Simulation summary

Calculations on a (10-10)-oriented surface of D019 Fe3Ge in P63/mmc, hexagonal (4.4 Å thick film) with HSE06 yield a magnetic moment per atom of 2.1 μB per atom. Calculations on a (0 1 0)-oriented surface of CsLiCdO2 in P-1, triclinic (5.6 Å thick film) with HSEsol yield a calculated bandgap energy of 2.6 eV. Calculations on a neutral interstitial H atom (H_i) in Y8CTe3S3 in R-3m, rhombohedral (supercell of 30 atoms) with PBEsol yield an electronic DOS in a window of about ±0.4 eV centered on the Fermi energy of 0.398 states/eV per atom. Calculations on a (11-20)-oriented surface of Ru2PtNiAl4 in R-3m, rhombohedral (10.5 Å thick film) with MS-B86bl yield a calculated bandgap energy of 0.0 eV. With LDA, we obtain for a (1 0 1)-oriented surface of U2SbN2 in I4/mmm, tetragonal (10.9 Å thick film) an electronic DOS in a window of about ±0.2 eV centered on the Fermi energy of 1.894 states/eV per atom, a spin polarization ratio near the Fermi energy of 96.34 % and a maximum local spin moment of 1.211 μB. With r2SCAN, we obtain for the neutral Sn vacancy (V_Sn) in Ag2CuSnSe4 in I-4, tetragonal (32-atom cell, μ_i = μ_i(pure element)) a ΔE_f of 3.8 eV. With WC, we obtain for a (001)-oriented film of LaSn (thickness: approx. 13 Å) an electronic DOS in a window of about ±0.2 eV centered on the Fermi energy of 0.825 states/eV per atom. Calculations on the (100) surface of Cs2SnBr4I2 in I4/mmm (11.9 Å film) with r2SCAN+rVV10 yield an ionisation energy of 6.5 eV. Calculations on a neutral S interstitial in Mg2Pb5S7 in C2/m (42-atom cell) with vdW-DF-cx yield a calculated largest E_g near the Fermi energy of 0.278 eV and a calculated HOMO-LUMO energy gap ΔE_HL of 0.278 eV. With r2SCAN, we obtain for a (1 1 0)-oriented surface of Y2PdGa in Fm-3m, cubic (5.0 Å thick film) an electronic DOS in a window of about ±0.2 eV centered on the Fermi energy of 0.967 states/eV per atom. With rev-vdW-DF2, we obtain for ordered Sn0.625Ge0.375O in Pmm2, orthorhombic an E_f of -1.4 eV per atom. With PBEsol, we obtain for MgBe7C4 in P-43m, cubic a bulk modulus of 183 GPa. With r2SCAN, we obtain for Se at the O position (Se_O) (5-fold site) in Ti4O5 in I4/m, tetragonal (substituted fraction x = 1/20) an electronic DOS in a window of about ±0.4 eV centered on the Fermi energy of 0.458 states/eV per atom. Calculations on Si at the In position (Si_In) (next to 4 P) in In4NP3 in Amm2, orthorhombic (substituted fraction x = 1/16) with HSE06 (remark: doubtful: it includes the strain energy of another functional's geometry) yield a substitutional energy of -0.7 eV. Calculations on Se at the As position (Se_As) (site 2 of 3) in InAl5As6 in P-4m2, tetragonal (substituted fraction x = 1/12) with r2SCAN yield a lattice constant a of 4.075 angstrom, a c of 17.16 angstrom, an average nearest-neighbor distance at the 4-coordinate dopant site of 2.539 angstrom and a change in cell volume per atom of 0.142 %. Calculations on a neutral interstitial N atom (N_i) in Pd5CuIn2 in Pbam, orthorhombic (supercell of 32 atoms) with optB88-vdW yield an electronic DOS in a window of about ±0.4 eV centered on the Fermi energy of 0.340 states/eV per atom. Calculations on a (0 0 1)-oriented surface of Ti3CuAl2 in P2/m, monoclinic (6.8 Å thick film) with PBEsol yield an electronic DOS in a window of about ±0.2 eV centered on the Fermi energy of 1.218 states/eV per atom. Calculations on Cd at the Ta position (Cd_Ta) in M-type LuTaO4 in C2/c, monoclinic (dopant: Cd, 25%) with DD-RSH-CAM yield a calculated largest E_g near the Fermi energy of 2.465 eV, a calculated HOMO-LUMO energy gap ΔE_HL of 1.200 eV, a total magnetic moment per cell of 3 μB and a maximum local spin moment of 0.762 μB. With HSE06, we obtain for KTeOF3 in P21 a calculated largest E_g near the Fermi energy of 6.009 eV and a calculated HOMO-LUMO energy gap ΔE_HL of 6.009 eV. Calculations on BiSb3Te6 in Pm with r2SCAN+D3(BJ) yield a calculated bandgap energy of 0.5 eV. Experimentally, BiSb3Te6 (alloy, R-3m) has a band gap of 0.17 eV (FTIR absorption edge). With LDA, we obtain for the neutral Se vacancy (V_Se) (site 2 of 6) in β-KP2BiSe6 (40-atom cell, μ_i = μ_i(pure element)) (remark: doubtful: it includes the strain energy of another functional's geometry) a ΔE_f of 0.7 eV. Calculations on a neutral Pt vacancy (site 2 of 5) in Mg3ScPt12 in P4/mmm (32-atom cell, from the pure elements) with SevenNet-l3i5 (machine-learned potential) yield a ΔE_f of 1.5 eV. With PBEsol, we obtain for the neutral In vacancy (V_In) in Pd5In in R32, rhombohedral (supercell of 24 atoms) an electronic DOS in a window of about ±0.4 eV centered on the Fermi energy of 1.366 states/eV per atom. With HSE06@PBE, we obtain for a neutral Se self-interstitial (Se_i) in Zn3S2Se in P3m1, trigonal (supercell of 24 atoms) a calculated largest E_g near the Fermi energy of 2.058 eV and a calculated HOMO-LUMO energy gap ΔE_HL of 2.058 eV. With HISS, we obtain for Zn at the Co position (Zn_Co) (site 1 of 3) in La2Co3NiSi4 in C222, orthorhombic (substituted fraction x = 1/9) an electronic DOS in a window of about ±0.4 eV centered on the Fermi energy of 0.252 states/eV per atom, a spin polarization ratio near the Fermi energy of 3.71 % and a maximum local spin moment of 1.922 μB. With LDA, we obtain for Co at the Pt position (Co_Pt) (next to 3 Al and 6 Hf) in HfPtAl in P-62m, hexagonal (substituted fraction x = 1/9) (remark: doubtful: it includes the strain energy of another functional's geometry) a substitutional energy of 1.2 eV. Calculations on a neutral Al-on-W antisite (14-fold site) in Nb5W4Al in P4/mmm (40-atom cell) with r2SCAN yield an electronic DOS in a window of about ±0.4 eV centered on the Fermi energy of 0.632 states/eV per atom. Calculations on Sb at the Te position (Sb_Te) (site 2 of 3) in ordered Hf0.5Zr0.5Se0.5Te1.5 in Cm, monoclinic (substituted fraction x = 1/18) with r2SCAN+D3(BJ)-ATM yield an electronic DOS in a window of about ±0.4 eV centered on the Fermi energy of 0.190 states/eV per atom. With PBEsol, we obtain for a (1 0 0)-oriented surface of ZrIn2Al in I4/mmm, tetragonal (4.1 Å thick film) a work function Φ of 4.0 eV. With PBEsol, we obtain for the neutral O vacancy (V_O) (4-fold site) in CaH2O2 in P21/c, monoclinic (40-atom cell, μ_i = μ_i(pure element)) a ΔE_f of 4.0 eV. With HSE06, we obtain for a (0001)-oriented surface of Sc3Zr in P63/mmc, hexagonal (10.1 Å thick film) an electronic DOS in a window of about ±0.2 eV centered on the Fermi energy of 1.238 states/eV per atom. With HSE06, we obtain for Sc2BiSe in R-3m, rhombohedral (remark: doubtful: it includes the strain energy of another functional's geometry) an E_f of -1.3 eV per atom.